Calculated properties

According to WC, rhombohedral elemental bismuth (+2% biaxial strain in the (10-10) plane) has a theoretical bandgap energy of 0.00 eV. Measurements on unstrained Bi (R-3m) find a smallest direct gap of 0.01 eV (0 K, L-point gap of a semimetal, indirect band overlap).

At the HSE06+BSE level, wurtzite-derived Mg<sub>2</sub>PN<sub>3</sub> (-0.75% uniaxial strain along [001]) shows a ground-state direct-exciton binding energy of 0.605 eV, a R at 589 nm of 12.69 % and a refractive index n (λ = 589 nm) of 2.107.

At the DFT-HSE06 level, rhombohedral Bi<sub>2</sub>AuK<sub>2</sub>Cs<sub>3</sub> (R-3m, #166) shows a theoretical minimum direct energy gap of 1.365 eV.

According to DFT-r2SCAN, Ca2In (Cmc21) has a mean atomic volume of 33.1 A^3/atom. In experiments on Ca2In (Pnma), the volume is 32.53 Å³/atom (diffraction).

According to DFT-r2SCAN, tetragonal Al<sub>5</sub>Ti<sub>4</sub>Rh (P4/mmm, #123) has a theoretical density of 4.573 g/cc, a ⟨d<sub>NN</sub>⟩ of 2.753 Å, a lattice constant a of 2.853 Å, a lattice parameter c of 19.15 Å and an avg. NN distance at the Rh site (12 neighbors) of 2.651 Å.

At the DFT-PBEsol level, rhombohedral cadmium metastannate (CdSnO<sub>3</sub>) (R-3, #148) (at 10 GPa) shows a mean atomic volume of 12.2 A^3/atom.

At the DFT-HSE06 level, Ag2Al2SeS3 (C2) shows a mean atomic volume of 22.1 A^3/atom.

According to DFT-r2SCAN, ScAlO3 (P63/mmc) has a lowest ω<sub>opt</sub>(Γ) (< 0 if imaginary) of -71.51 1/cm.

At the DFT-PBEsol level, rutile vanadium(IV) oxide (P4<sub>2</sub>/mnm, #136) shows a DOS within ~0.2 eV of E<sub>F</sub> of 0.507 states/eV per atom, a spin polarization ratio near the Fermi energy of 82.58 % and a largest atomic spin magnetic moment of 1.016 μ_B.

According to DFT-HSE06, P2-type sodium cobalt oxide (+1.5% shear strain between [1-100] and [0001]) (remark: doubtful: two programs disagree under PBEsol) has a theoretical bandgap energy of 4.03 eV.

At the DFT-r2SCAN level, monoclinic Ni<sub>8</sub>Co<sub>2</sub>Rh (C2/m, #12) shows a DOS within ~0.4 eV of E<sub>F</sub> of 1.016 states/eV per atom, a spin polarization ratio near the Fermi energy of -70.65 % and a largest atomic spin magnetic moment of 1.953 μ_B.

At the DFT-PBEsol level, MgO (I4/m) shows a theoretical minimum direct energy gap of 3.367 eV. Experiment gives MgO (Fm-3m) a band gap of 7.7 eV (direct, optical).

At the HSEsol level, rhombohedral CaSrNaKI<sub>6</sub> (R3, #146) (+2% uniaxial strain along [11-20], other dimensions held) shows a theoretical minimum direct energy gap of 4.842 eV.

According to DFT-r2SCAN, orthorhombic AlAg<sub>7</sub> (Fmmm, #69) (+3% shear strain between [010] and [100]) has a ⟨d<sub>NN</sub>⟩ of 2.826 Å, a shortest bond length from Al to its first coordination sphere of 2.811 Å and a maximum first-shell bond length around aluminum of 2.909 Å.

At the DFT-HSE06 level, monoclinic potassium fluoroselenite (KSeO<sub>2</sub>F) (P2<sub>1</sub>/m, #11) shows a theoretical bandgap energy of 4.78 eV.

At the SOGGA level, orthorhombic Ag<sub>3</sub>Sr (Pmmn, #59) shows a DOS within ~0.2 eV of E<sub>F</sub> of 0.366 states/eV per atom and a ΔE relative to R-3m of -8.55 meV atom⁻¹.

According to BEEF-vdW, rhombohedral Hf<sub>2</sub>Ti<sub>3</sub>Cr<sub>2</sub>N<sub>7</sub> (R3m, #160) has a theoretical bandgap energy of 0.00 eV.

At the LAK level, orthorhombic aluminium tetraoxycarbide (Al<sub>4</sub>CO<sub>4</sub>) (Cmc2<sub>1</sub>, #36) (+2% biaxial strain in the (001) plane) shows an elastic strain energy of 7.811 meV atom⁻¹ and a mean in-plane normal stress in the tension-positive convention of 5.105 GPa.

At the DFT-PBEsol level, Pu2C3-type diyttrium tricarbide (+0.8% uniaxial strain along [001]) shows a DOS within ~0.4 eV of E<sub>F</sub> of 0.358 states/eV per atom, an elastic strain energy of 0.442 meV atom⁻¹ and an axial stress under uniaxial loading (tensile positive) of 1.940 GPa.

According to r2SCAN+rVV10, monoclinic niobium(IV) oxychloride (NbOCl<sub>2</sub>) (C2/m, #12) has an E<sub>f</sub> of -2.14 eV/atom. Experimentally, NbOCl2 (C2) has a formation enthalpy of -185.1 kcal/mol (298 K).

At the DFT-PBEsol level, orthorhombic PbCuInS<sub>3</sub> (Ama2, #40) shows an E<sub>f</sub> of -0.45 eV/atom.

At the r2SCAN+rVV10 level, PbSe (Cmcm) (remark: doubtful) shows a conduction-band effective mass of 0.15 mₑ. As measured, PbSe (Fm-3m) has an electron mass of 0.07 m_e (300 K).

According to EAM (force field), Fe4CuPd2Ni (P4/mmm) has a polycrystalline shear modulus in the Voigt-Reuss-Hill approximation of 43.89 GPa, a modulus of elasticity (Hill average) of 119.4 GPa, an elastic stiffness coefficient c<sub>11</sub> of 224.3 GPa, an elastic stiffness coefficient c<sub>12</sub> of 70.56 GPa, an elastic stiffness coefficient c<sub>13</sub> of 129.7 GPa and an elastic stiffness coefficient c<sub>33</sub> of 173.4 GPa.

At the DFT-r2SCAN level, Sr2RuFeO6 (C2/m) shows a theoretical bandgap energy of 0.00 eV.

According to DFT-r2SCAN, cubic CoTi (Pm-3m, #221) (-2% biaxial strain in the (110) plane) has a total magnetic moment per atom of 0.45 Bohr magnetons per atom.

At the DFT-PBEsol level, tetragonal AlAuMg<sub>2</sub>Te<sub>4</sub> (I-42m, #121) (remark: without LO-TO splitting) shows a highest Γ-point phonon frequency of 304 1/cm.

At the DFT-r2SCAN level, TiAl2 (Cmmm) (+4.5% shear strain between [001] and [010]) shows a theoretical bandgap energy of 0.00 eV.

At the DFT-r2SCAN level, Ta3CrAl2C2 (P3m1) shows a DOS within ~0.2 eV of E<sub>F</sub> of 0.365 states/eV per atom.

At the DFT (LDA) level, cubic RuTlCsF<sub>6</sub> (F-43m, #216) shows a total magnetic moment per atom of 0.22 Bohr magnetons per atom.

According to MACE-MPA-0 (machine-learned potential), monoclinic Ru<sub>6</sub>AgPt (P2/m, #10) has a lowest ω<sub>opt</sub>(Γ) (< 0 if imaginary) of 62.18 1/cm.

According to MS-PBEl, tetragonal Al<sub>4</sub>CuCo<sub>2</sub>Ru (I4/mmm, #139) (-0.75% biaxial strain in the (001) plane) has a DOS within ~0.2 eV of E<sub>F</sub> of 0.266 states/eV per atom.

According to r2SCAN+D3(BJ), triclinic C<sub>12</sub>H<sub>10</sub>Cl<sub>2</sub>HgN<sub>2</sub>O<sub>4</sub> (P-1, #2) (at 1 GPa) has a theoretical bandgap energy of 2.32 eV.